rVV10 gives Fe3GeTe2 (P63/mmc) an a-axis lattice constant of 4.069 Å, a unit-cell parameter c of 16.64 Å, a theoretical density of 6.897 g cm⁻³ and an average nearest-neighbour interatomic distance of 2.485 Å. Experimentally, it has a = 3.991, c = 16.336 Å (single crystal, 295 K, single-crystal X-ray diffraction) and a density of 7.3 g/cm³ (hexagonal, calculated from X-ray cell).
HSE06 predicts that As2BaO8Ti (P-3) (+1.5% (0001) biaxial strain) has an a-axis lattice constant of 5.219 Å, a unit-cell parameter c of 7.591 Å, a theoretical density of 4.294 g cm⁻³, an average nearest-neighbour interatomic distance of 1.816 Å, a minimum distance from O to its nearest neighbors of 1.660 Å and a longest center-to-vertex distance in the O coordination polyhedron of 1.935 Å.
r2SCAN gives O8PbZn7 (P3m1) (+3% (0001) biaxial strain) an a-axis lattice constant of 6.818 Å, a unit-cell parameter c of 5.234 Å, a theoretical density of 6.249 g cm⁻³, an average nearest-neighbour interatomic distance of 2.012 Å, a minimum distance from O to its nearest neighbors of 1.972 Å and a longest center-to-vertex distance in the O coordination polyhedron of 2.046 Å.
HSE06 gives stannite Cu2ZnGeS4 (I-42m) (+2% uniaxial strain along [001]) an a-axis lattice constant of 5.252 Å, a unit-cell parameter c of 10.92 Å, a theoretical density of 4.335 g cm⁻³, an average nearest-neighbour interatomic distance of 2.272 Å, a minimum distance from Cu to its nearest neighbors of 2.313 Å and a longest center-to-vertex distance in the Cu coordination polyhedron of 2.313 Å. As measured, unstrained Cu2ZnGeS4 (stannite, I-42m) has a = 5.342, c = 10.513 Å (300 K) and a density of 4.354 g/cm³ (300 K, X-ray).
HSE06+D3 predicts that F6Mo (Im-3m) (under 6 GPa pressure) has an a-axis lattice constant of 5.891 Å, a theoretical density of 3.410 g cm⁻³, an average nearest-neighbour interatomic distance of 1.807 Å and an avg. NN distance at the Mo site (6 neighbors) of 1.807 Å. Experimentally, F6Mo (orthorhombic, Pnma) at ambient pressure has a density of 3.27 g/cm³ (237 K).
r2SCAN gives C8Nb3Si5 (P3m1) (under 8 GPa pressure) an a-axis lattice constant of 3.145 Å, a unit-cell parameter c of 21.32 Å, a theoretical density of 4.683 g cm⁻³, an average nearest-neighbour interatomic distance of 1.914 Å, a minimum distance from Nb to its nearest neighbors of 2.011 Å and a longest center-to-vertex distance in the Nb coordination polyhedron of 2.183 Å.
r2SCAN predicts that Ag3Ni2Y3 (P-62m) has an a-axis lattice constant of 7.184 Å, a unit-cell parameter c of 3.635 Å, a theoretical density of 7.233 g cm⁻³ and an average nearest-neighbour interatomic distance of 2.825 Å.
r2SCAN gives AgCu2O10S2 (C2/m) (under 7.5 GPa pressure) (remark: doubtful: a label or description may not fit the structure that was computed) an a-axis lattice constant of 7.450 Å, a unit cell dimension b of 6.271 Å, a unit-cell parameter c of 7.556 Å, a theoretical density of 4.755 g cm⁻³, an average nearest-neighbour interatomic distance of 1.559 Å and a minimum distance from Ag to its nearest neighbors of 2.175 Å.
PBEsol gives CoPt6Fe5 (Cmmm) (at 10 GPa) an a-axis lattice constant of 3.747 Å, a unit cell dimension b of 11.24 Å, a unit-cell parameter c of 7.317 Å, a theoretical density of 16.26 g cm⁻³, an average nearest-neighbour interatomic distance of 2.605 Å and a minimum distance from Co to its nearest neighbors of 2.607 Å.
r2SCAN predicts that La3Li2Sn2 (Immm) (+1.2% (001) biaxial strain) has an a-axis lattice constant of 4.697 Å, a unit cell dimension b of 4.803 Å, a unit-cell parameter c of 18.70 Å, a theoretical density of 5.259 g cm⁻³, an average nearest-neighbour interatomic distance of 2.925 Å and a minimum distance from Sn to its nearest neighbors of 2.750 Å.
PBEsol predicts that Rb2TlTb3S6 (C2/m) has an a-axis lattice constant of 6.957 Å, a unit cell dimension b of 12.05 Å, a unit-cell parameter c of 7.832 Å, a theoretical density of 5.531 g cm⁻³, an average nearest-neighbour interatomic distance of 2.862 Å and a conventional unit cell angle β of 107.2 deg.
PBEsol predicts that CeNiAlSi3 (Cmcm) has an a-axis lattice constant of 3.852 Å, a unit cell dimension b of 15.92 Å, a unit-cell parameter c of 6.205 Å, a theoretical density of 5.412 g cm⁻³ and an average nearest-neighbour interatomic distance of 2.491 Å.